How well do first-principles methods describe LaAlSi (I41md)?

Lattice constant c
- calculated, DFT-PBEsol: 14.6 Å
- calculated, DFT (LDA): 14.55 Å
- calculated, DFT-PBE: 14.68 Å
- calculated, DFT-r2SCAN: 14.65 Å
- lab: 14.662 Å (body-centered tetragonal, LaPtGe-type, powder x-ray diffraction)

Plasma energy
- calculated, DFT-r2SCAN: 1.43 eV
- calculated, r2SCAN, from the Fermi surface: 1.43 eV
- lab: 1.49 eV (single crystal, 295 K, infrared reflectivity)

Lattice constant a
- calculated, DFT (LDA): 4.244 Å
- calculated, DFT-r2SCAN: 4.338 Å
- calculated, DFT-PBE: 4.324 Å
- calculated, DFT-PBEsol: 4.27 Å
- lab: 4.308 Å (body-centered tetragonal, LaPtGe-type, powder x-ray diffraction)

Highest zone-center phonon (calculated without LO-TO splitting)
- calculated, DFT-PBEsol: 425.3 cm⁻¹
- calculated, PET-OMat-S (machine-learned potential): 408.3 cm⁻¹
- calculated, PET-OMAD-S (machine-learned potential): 411.6 cm⁻¹
- calculated, PBEsol+D3(BJ): 445.4 cm⁻¹
- calculated, MACE-MPA-0 (machine-learned potential): 402.7 cm⁻¹
- calculated, DFT-PBE: 409.9 cm⁻¹
- calculated, DFT-r2SCAN: 417.4 cm⁻¹
- calculated, PBE+D3: 428.9 cm⁻¹
- lab: 422 cm⁻¹ (body-centered tetragonal, LaPtGe-type, single crystal, 300 K, polarized Raman spectroscopy)